Sr2TiGeO6 (Fm-3m) by PBEsol => bulk modulus B 186 GPa
Ba3Si6N2O12 (P-3), uniaxial strain ∥ [1-100]: +2% by r²SCAN => lattice parameter along the a axis 7.620 Å, lattice parameter c 6.469 Å, density ρ 4.143 g cm⁻³, average nearest-neighbor distance ⟨d_NN⟩ 1.772 Å, minimum first-shell coordination distance d_min of Si 1.589 Å, distance from silicon to the furthest atom in its first coordination sphere 1.744 Å [measured: unstrained Ba3Si6N2O12 (P-3): a = 7.5, c = 6.5 Å]
ordered Si0.5Sn0.5 (P6_3/mmc) by revTPSS (remark: doubtful) => mean Fermi velocity ⟨v_F⟩ 9.980 10⁵ m/s
mercury dibromide (HgBr2) (P4_2/nmc) by rev-vdW-DF2 => calculated E_g (direct) 1.174 eV [measured: HgBr2 (Cmc21): band gap 3.3 eV]